Simulation summary

| compound | space group | system | theory | remark | result | experimental value |
|---|---|---|---|---|---|---|
| ordered Sn0.25Si0.75 | R3 | - | HSE06@PBE | - | calculated smallest valence-to-conduction band gap at the same k-point 1.061 eV | - |
| NbOTe | Pmn21 | - | RPBE | - | mean density of states in a window of roughly ±0.2 eV centred on E_F 0.636 states/eV per atom | - |
| zinc-blende Sn0.5Si0.5 | - | -4.5% biaxial strain in the (111) plane | DFT-PBEsol | - | V/N 25 Å3/atom | - |
| intermetallic Fe3Pt2Pd3Ag4 | P2/m | - | EAM (force field) | not the ground state | bulk elastic modulus 172 GPa | - |
| SrCaFeBiO6 | F-43m | - | DFT-PBE | - | total magnetic moment per atom 0.3 μB/atom | - |
| ordered Zr0.25Ti0.75O2 | C222 | +3% biaxial strain in the (010) plane | GFN1-xTB (tight binding) | - | V/N 11 Å3/atom | - |
| calcium silicide (CaSi2) | P4132 | - | DFT-PBEsol | - | V/N 21 Å3/atom | CaSi2 (P-3m1): volume 22.25 Å³/atom (diffraction) |
| Au3CuSn4 | C2/m | -1% biaxial strain in the (001) plane | DFT-PBE | - | distance from Cu to its farthest first-shell neighbor 2.889 angstrom; lattice strain perpendicular to the (001) planes 1.241 % | - |
| strontium lead tin oxide (Sr2PbSnO6) | Fm-3m | - | DFT (LDA) | - | V/N 14 Å3/atom | - |
| In3Ga3As4Sb2 | Cm | - | vdW-DF | - | V/N 31 Å3/atom | - |
| ordered InP0.4As0.6 | R3m | - | DFT-PBEsol | - | E_form -0.2 eV per atom | - |
| intermetallic IrRhAl2 | P4/mmm | - | DFT-PBEsol | - | V/N 13 Å3/atom | - |
| HfSi2N4 | R3m | -2% biaxial strain in the (11-20) plane | DFT-PBE | - | direction-averaged hole mass m_h (harmonic mean) 1.053 m0 | - |
| BaSrHf2Pd4Bi4 | R3m | - | PET-OMat-S (machine-learned potential) | without LO-TO splitting | highest Γ-point phonon frequency 162 cm⁻¹ | - |
| α-Fe | - | - | DFT-PBEsol | - | mean density of states in a window of roughly ±0.2 eV centred on E_F 0.954 states/eV per atom; mean Fermi velocity ⟨v_F⟩ 4.144 10⁵ m/s; spin polarization near E_F 44.32 %; Voigt–Reuss–Hill shear modulus 102.1 GPa; polycrystalline Young's modulus (Hill) 266.5 GPa; single-crystal elastic constant C11 326.7 GPa | shear modulus 81 GPa (298 K), Young's modulus 210 GPa (99% Fe), C11 237 GPa (bcc, 250 K) |
| α-Sn | Fd-3m | - | DFT-PBEsol | - | ν_H 0.275; Vickers hardness (empirical model) 3.398 GPa; polycrystalline longitudinal sound velocity 3.574 km/s; isotropic aggregate V_S 1.990 km/s; Θ_D (elastic) 202.3 K | Debye temperature 210 K (gray); Sn (I41/amd): Poisson's ratio 0.34 (polycrystal, rolled), longitudinal speed of sound 3300 m/s (293 K), transverse speed of sound 1.67 km/s (298 K); Sn (bct, I41/amd): Vickers hardness 5 kgf/mm² (annealed) |